Task: estimate the r²SCAN+rVV10 result for RhPt (space group P4/mmm, tetragonal).
Answer: mean atomic volume 14 Å^3/atom

Task: estimate the DFT-PBEsol result for Ba2TiMnO6 (space group Fm-3m, cubic) (remark: not the ground state).
Answer: net spin moment 0.3 μB per atom

Q: What does DFT-PBEsol give for Re3N (space group P-6m2, hexagonal)?
A: The mean atomic volume is 12 Å^3/atom.

Q: What does DFT (r2SCAN) give for MgLa2TiO6 (space group C2/m, monoclinic) (uniaxially strained by +1.2% along [001])?
A: The mean atomic volume is 12 Å^3/atom.
Measurements on unstrained MgLa2TiO6 (P21/c) find a volume of 12.10 Å³/atom (diffraction).

Q: What does r²SCAN+rVV10 give for SnO (space group Pmn21, orthorhombic) (-2% equibiaxial strain in (001)) (remark: doubtful)?
A: The unit-cell parameter c is 4.139 angstrom.

Q: What does PET-OMat-S (machine-learned potential) give for HfTiNi2Ge4 (space group P4mm, tetragonal)?
A: The lowest zone-centre optic mode frequency (negative when imaginary) is 89.26 cm^-1.

Q: What does DFT (LDA) give for LaIn2BiTe4 (space group P2/m, monoclinic)?
A: The bulk modulus K is 35 GPa.

Q: What does r²SCAN+D4 give for SrCd2O3 (space group Immm, orthorhombic) (remark: without LO-TO splitting)?
A: The maximum zone-center phonon frequency (no LO-TO splitting) is 566 cm^-1.